r²SCAN run on rutile WO₂ (P4₂/mnm) finished: cell volume per atom = 11.1 Å^3/atom; vs measured: WO2 (P21/c): volume = 11.09 Å³/atom (diffraction)
r²SCAN run on Sr2Ga2Al (C2/m), (010) surface, 6.9 Å film finished: surface energy per unit area = 0.83 J/m2